* In(NO3)3 (Cc): r2SCAN highest piezoelectric harvester figure of merit 1.0 GPa
* Y4N2SeS2 (C2/m), holes: r²SCAN+SOC maximum power factor divided by relaxation time at room temperature 6.4 ×10¹⁰ W/(m K² s), maximum power factor divided by relaxation time at 600 K 17 ×10¹⁰ W/(m K² s), maximum power factor divided by relaxation time at 900 K 26 ×10¹⁰ W/(m K² s)
* Cs2SiSe4 (C2/m), electrons: HSE06+SOC Seebeck coefficient (1e+18 cm⁻³ doping, 600 K) -656 μV K⁻¹, Seebeck coefficient (1e+19 cm⁻³ doping, 600 K) -457 μV K⁻¹, Seebeck coefficient (1e+20 cm⁻³ doping, 600 K) -260 μV K⁻¹, Seebeck coefficient (1e+21 cm⁻³ doping, 600 K) -71 μV K⁻¹
* MgCdTeSe (I2_12_12_1): r²SCAN+SOC thermoelectric power of the undoped crystal at 900 K -630 μV K⁻¹
* GaGeS (R-3m), holes: HSE06+SOC Seebeck coefficient (1e+18 cm⁻³ doping, 300 K) 398 μV K⁻¹, Seebeck coefficient (1e+19 cm⁻³ doping, 300 K) 203 μV K⁻¹, Seebeck coefficient (1e+20 cm⁻³ doping, 300 K) 53 μV K⁻¹
* hexagonal CrSi2: HSE06+SOC undoped Seebeck coefficient α at 900 K (scattering rate ∝ DOS) 206 μV K⁻¹
* MoSe2 (P-6m2): r²SCAN and r²SCAN+rVV10 ordinary refractive index 3.808, refractive index n_c (E ∥ c) 2.141 [experimental value: MoSe2 (P63/mmc): refractive index 4.22; MoSe2 (layered, uniaxial, P63/mmc): refractive index 4.21 (at 1550 nm, in the basal plane, spectroscopic ellipsometry)]
* LaZnAl2Si (I4mm): r2SCAN λ 0.54, partial λ of the lowest three phonon branches relative to λ_tot 32 %, T_c 1.9 K, superconducting Tc from anisotropic theory 2.0 K, superconducting transition temperature from the McMillan formula 2.2 K, superconducting transition temperature from the Allen–Dynes formula 2.2 K
* MnP-type FeAs: r2SCAN rms vibrational amplitude of Fe in the a direction at 298 K 0.060 angstrom, root-mean-square displacement of iron atoms along b at 298 K 0.072 angstrom, root mean square atomic displacement (Fe, ∥ c, 298 K) 0.068 angstrom, rms vibrational amplitude of As in the a direction at 298 K 0.065 angstrom, root-mean-square displacement of arsenic atoms along b at 298 K 0.064 angstrom, root mean square atomic displacement (As, ∥ c, 298 K) 0.063 angstrom
* SrCaTi2Ge2O10 (P2_1), at 600 K: r2SCAN intragranular κ_lat along the a axis (grain size 100 nm) 2.1 W/m-K, b-axis lattice thermal conductivity of a single 100 nm grain 1.9 W/m-K, c-axis lattice thermal conductivity of a single 100 nm grain 2.1 W/m-K
* MgCdS2 (Pna2_1): r2SCAN α_e 0.827, polaronic binding energy of a conduction electron 34 meV, electron-polaron mass m_pol 0.29 m_0, hole polaron coupling constant (Froehlich alpha) 1.96, polaron binding energy E_p (holes) 83 meV, polaron effective mass m_p* (holes) 2.5 m_0
* InSbS4 (P2/m), electron carriers: r²SCAN+SOC (remark: The undoped crystal's own electrons and holes change the coefficient by 10 μV/K or more up to 10¹⁸ per cm³ at 600 K and up to 10¹⁹ at 900 K, and the second set's often at heavier doping and lower temperature too. Those values hang on the gap, and on giving electrons and holes the same relaxation time. r2SCAN usually makes a gap too narrow. HSE06 gives these bands a gap of 1.13 eV) Seebeck coefficient (1e+18 cm⁻³ doping, 900 K) -186 μV K⁻¹, Seebeck coefficient (1e+19 cm⁻³ doping, 900 K) -332 μV K⁻¹, Seebeck coefficient (1e+20 cm⁻³ doping, 900 K) -233 μV K⁻¹, Seebeck coefficient (1e+21 cm⁻³ doping, 900 K) -93 μV K⁻¹
* Lu2ZnO4 (C2/m): r2SCAN hull distance 79 meV/atom, cohesive energy of the solid 6.22 eV atom⁻¹, D_calc 8.57 g/cm³
* CsI (Fm-3m), holes: r²SCAN+SOC Seebeck coefficient (1e+18 cm⁻³ doping, 900 K) 816 μV K⁻¹, Seebeck coefficient (1e+19 cm⁻³ doping, 900 K) 617 μV K⁻¹, Seebeck coefficient (1e+20 cm⁻³ doping, 900 K) 419 μV K⁻¹, Seebeck coefficient (1e+21 cm⁻³ doping, 900 K) 222 μV K⁻¹
* MgCdTe2 (P3m1): r²SCAN+rVV10 and r²SCAN mean LO phonon frequency ω_LO 26 meV
* CaSn2Te3 (Immm), at 300 K: r²SCAN+rVV10 lattice thermal conductivity κ_L in the a direction 1.3 W/m-K, κ_L along b 2.3 W/m-K, c-axis phonon thermal conductivity k_ph 1.1 W/m-K
* Mg4V2O9 (P-3c1), electron carriers: r²SCAN+SOC (remark: The electrons are so heavy that they may hop rather than move in bands, which the calculation assumes) Seebeck coefficient (1e+18 cm⁻³ doping, 600 K) -833 μV K⁻¹, Seebeck coefficient (1e+19 cm⁻³ doping, 600 K) -635 μV K⁻¹, Seebeck coefficient (1e+20 cm⁻³ doping, 600 K) -436 μV K⁻¹, Seebeck coefficient (1e+21 cm⁻³ doping, 600 K) -239 μV K⁻¹
* Ag3PO4 (C2/c): HSE06 optical permittivity ε_opt 3.84, refr. index 1.96, birefringence 0.019, below-gap reflectance 0.105, clamped-ion polarisability 12.8 Å³ per formula unit [experimental value: Ag3PO4 (cubic, H2_1 type): refractive index 1.975 (at 589 nm)]
* hexagonal WSi2 (P6_222): r2SCAN rms atomic displacement of tungsten per Cartesian direction at 0 K 0.025 angstrom, rms atomic displacement of silicon per Cartesian direction at 0 K 0.044 angstrom
* Cu2MgSiSe2S2 (Fmm2): r2SCAN (remark: signs depend on the cell's orientation) Pockels tensor component r51 (electronic part) 0.36 pm/V, Pockels tensor component r42 (electronic part) -0.57 pm/V, Pockels tensor component r33 (electronic part) -0.72 pm/V, Pockels tensor component r23 (electronic part) -0.61 pm/V, Pockels tensor component r13 (electronic part) 0.40 pm/V
* Sc2SnTe4 (C2/m), at 300 K: r²SCAN+rVV10 percentage ratio of third-order to harmonic forces under classical thermal sampling 22, 4ph percentage of the scattering rate of heat-carrying modes 9, off-diagonal contribution to lattice thermal conductivity in percent 8
* Tl2Mn(H2P2O7)2·2H2O (P-1): r²SCAN+U highest phonon frequency ω_max 3447 cm⁻¹, highest Γ-point LO phonon wavenumber 3447 cm⁻¹, first moment of the normalized phonon density of states 758 cm⁻¹, Debye temp. (from avg. phonon frequency) 1455 K, largest phonon DOS gap 861 cm⁻¹, ZPVE 141.1 meV/atom
* Y4Al2O9 (P21/c): r2SCAN highest phonon frequency ω_max 916 cm⁻¹, highest Γ-point LO phonon wavenumber 916 cm⁻¹, first moment of the normalized phonon density of states 378 cm⁻¹, Debye temp. (from avg. phonon frequency) 724 K, largest phonon DOS gap 94 cm⁻¹, ZPVE 70.2 meV/atom
* ZnCN2 (I-42d), C 1s core level, reference: graphite, in space group 194: r2SCAN binding energy relative to the valence band maximum 285.41 eV, XPS chemical shift 1.01 eV, initial-state term of the binding energy shift ΔE_B -0.19 eV, final-state part of the XPS binding energy shift 1.20 eV